According to r2SCAN+rVV10, Ni2Zr(CN2)N2 (space group C2/m) (remark: the magnetic order is undecided) has a magnetization M of 0.0 μB per atom.
At the r2SCAN level, Sr₄Tc₅O₁₅(011̄2) (space group R3̄m) shows a workfunction of 3.8 eV.
According to r2SCAN+D4, moly disulfide (space group P6̄2c) has a mean atomic volume of 19 Å^3/atom. In the lab, MoS2 (R3m) shows a volume of 17.73 Å³/atom (diffraction).
According to r2SCAN+rVV10, Th3IrO4H5 (space group P4/mmm) (remark: the magnetic order is undecided) has a magnetization M of 0.0 μB per atom.
At the r2SCAN+rVV10 level, MoGe (space group Cmcm) (no spin) shows a ΔEf of -0.2 eV per atom.
According to r2SCAN+U, KMo3O8 (space group C2/c) has an incompressibility of 34 GPa.
According to r2SCAN+U+rVV10, layered LiCrO2 (space group R-3m) has an incompressibility of 142 GPa. Measurements on it find a bulk modulus of 161 GPa (powder, 300 K, synchrotron X-ray diffraction in a diamond anvil cell with neon).
At the PBEsol level, Mo2Re2H3 (space group Pbam) shows an incompressibility of 324 GPa.
According to r2SCAN+rVV10, the (10-11) surface of NaRu(OH)6 (space group R-3) (another cut) (remark: may be polar) has a γ_surf of 0.6 J m⁻².
At the r2SCAN+rVV10 level, tungstia(022̄1) (space group R3c) shows a γ_surf of 0.9 J m⁻².
According to the learned potential PET-MAD, at its own relaxed structure and not DFT's, Sr₂ZrSe₄ (space group Cmmm) has a MLIP-relaxed volume of 32.22 Å^3/atom, a MLIP formation energy (MLIP-relaxed structures) of -2.002 eV per atom and a machine-learned force field energy above the hull of competing phases at MLFF-optimised geometries of 43 meV/atom.
At the r2SCAN+rVV10 level, Ag₂Be₂SnS₅ (space group Cc) shows a mean atomic volume of 19 Å^3/atom.